Computed values

We ran GLLB-SC on MgCdHgTe3 (space group P3m1) and found that its effective mass of electrons is 0.07 m_e.
When GaHg2CuTe3S (space group Cm) (+2.4% biaxial strain in the (001) plane) is calculated with DFT-PBEsol, the lattice parameter a is 8.694 Å, the lattice parameter b is 8.774 Å, the c is 7.348 Å, the ρ is 6.931 g cm⁻³, the mean NN distance is 2.489 Å and the shortest Te nearest-neighbour distance is 2.577 Å.
When Mo2HfSiC4 (space group P3m1) is calculated with optB86b-vdW, the computed bandgap energy is 0.00 eV.
We ran SevenNet-0 (machine-learned potential) on PdRb2F2I2 (space group Pmm2) and found that its E_f is -1.55 eV atom⁻¹.
We ran DFT-r2SCAN on NbLi3Se2Te2 (space group Cmm2) and found that its frequency of the lowest Γ-point optical mode (negative values denote imaginary frequencies) is 40.32 1/cm, its direction-averaged optical dielectric constant is 3.786 and its directionally averaged long-wavelength refractive index is 1.946.
We ran optB86b-vdW on In3Ru (space group P42/mnm) and found that its computed minimum direct band gap is 0.577 eV.
We ran PET-OMat-S (machine-learned potential) on Al6RhRu5 (space group P4/mmm) and found that its E_f is -0.71 eV atom⁻¹.
We ran PET-OMat-S+D3(BJ) (machine-learned potential) on Au3Na2KSbAs (space group R3m) (remark: without LO-TO splitting) and found that its highest Γ-point phonon frequency is 223 1/cm.
When HfTaGa (space group P4/nmm) is calculated with DFT-PBEsol, the E_f is -0.37 eV atom⁻¹.
When Sc4Ca3O9 (space group R3) is calculated with MACE-MPA-0 (machine-learned potential), the E_f is -3.42 eV atom⁻¹.
When Cu2Ca2NAs (space group P-6m2) is calculated with PET-OMAD-S (machine-learned potential), the frequency of the lowest Γ-point optical mode (negative values denote imaginary frequencies) is -165.1 1/cm.
When ordered In0.5Al0.5Sb (space group Pmmn) is calculated with DFT-r2SCAN, the E_f is 0.03 eV atom⁻¹.
We ran r²SCAN-L on CuSiO3 (space group Pmma) (-1% biaxial strain in the (001) plane) (remark: not the ground state) and found that its largest local magnetic moment (spin contribution) is 0.666 Bohr magnetons.
When MgThI2Br4 (space group C2/m) is calculated with SevenNet-l3i5+D3(BJ) (machine-learned potential), the cell volume per atom is 36.8 Å³/atom.
When Sn2CdPbTe4 (space group P2/m) (-2.4% uniaxial strain along [001]) is calculated with DFT-HSE06, the elastic strain energy is 2.750 meV per atom and the uniaxial normal stress (compression negative) is -1.116 GPa.
We ran DFT-PBEsol on WSc6O12 (space group R-3) and found that its cell volume per atom is 11.2 Å³/atom. When it is measured, the volume is 11.66 Å³/atom (diffraction).
We ran vdW-DF3-opt2 on AlBNP (space group P3m1) (-0.75% biaxial strain in the (0001) plane) and found that its computed minimum direct band gap is 1.352 eV.
When CoNi3 (space group R-3m) is calculated with PET-OMat-S (machine-learned potential), the second-order elastic constant C44 is 82.06 GPa, the νH is 0.289, the longitudinal sound velocity vl (polycrystalline) is 6.009 km/s, the transverse sound velocity vt of the polycrystalline aggregate is 3.275 km/s and the ΘD (elastic) is 492.4 K.
We ran DFT-PBEsol on CaHe2TiF6 (space group Fm-3m) and found that its GH is 25.60 GPa, its VRH Young's modulus is 67.43 GPa, its second-order elastic constant C11 is 156.5 GPa, its second-order elastic constant C12 is 13.87 GPa and its second-order elastic constant C44 is 10.72 GPa.
We ran r²SCAN+rVV10 on CrTiZr2Hf2N6 (space group C2) (remark: not the ground state) and found that its electronic density of states near the Fermi level (within about 0.4 eV) is 0.324 states/eV per atom, its near-EF spin polarization is 8.73 % and its largest local magnetic moment (spin contribution) is 2.384 Bohr magnetons.
We ran LAK on CGe3 (space group P-4m2) and found that its cell volume per atom is 17.9 Å³/atom.
When YHfNb2Ge2 (space group P4mm) is calculated with PET-MAD-S 1.6 (machine-learned potential), the cell volume per atom is 19.8 Å³/atom.
We ran SG4 on InCuSc2 (space group P4/mmm) and found that its compression modulus is 84 GPa.
We ran DFT-r2SCAN on ZnIrTi4 (space group P4/mmm) and found that its frequency of the lowest Γ-point optical mode (negative values denote imaginary frequencies) is 110.3 1/cm.
We ran DFT-r2SCAN on ordered Cd0.25Hg0.5Zn0.25S (space group P3m1) (on the lattice of MgHg2ZnS4) and found that its computed bandgap energy is 0.63 eV.
When K2GeAs2 (space group Ibam) is calculated with PET-MAD-S 1.6 (machine-learned potential), the highest zone-center phonon frequency of the computed cell is 271.7 1/cm.
When TiSiC2 (space group R3m) (-0.5% uniaxial strain along [0001]) is calculated with DFT-PBEsol, the elastic strain energy is 0.325 meV per atom and the uniaxial normal stress (compression negative) is -1.640 GPa.
We ran MACE-MPA-0 (machine-learned potential) on ordered Hf0.25Zr0.5Ti0.25N (space group Cmmm) (remark: without LO-TO splitting) and found that its highest Γ-point phonon frequency is 531 1/cm.
When ordered In0.5Al0.5N (space group P3m1) (-0.75% uniaxial strain along [0001]) is calculated with DSH, the computed bandgap energy is 2.00 eV. In experiments on In0.5Al0.5N (alloy, wurtzite, P63mc), the optical gap is 2.56 eV (film, sputtered on sapphire, degenerate n-type 10^20-10^21 cm-3, Burstein-Moss shifted).
When ZnS (space group I4/m) is calculated with SevenNet-l3i5 (machine-learned potential), the cell volume per atom is 24.1 Å³/atom. When ZnS (10-layer polytype, P63mc) is measured, the volume is 19.76 Å³/atom (diffraction).
When CaMg2Pt3 (space group P4/mmm) (on the lattice of CaMg2Au3) is calculated with DFT-r2SCAN, the mean NN distance is 2.871 Å and the average distance from the Pt site to the atoms in its nearest-neighbour shell is 3.084 Å.
When SnZnCu2S3Se (space group P1) (+2% uniaxial strain along [010], other dimensions held) is calculated with evGW@r²SCAN, the computed minimum direct band gap is 0.533 eV.